How well do first-principles methods describe C14H16N6NiO4S2 (P-1)?

Volume. Calculations give 10.22 Å³/atom with r2SCAN+rVV10. Experiment gives 11.07 Å³/atom (123 K, diffraction).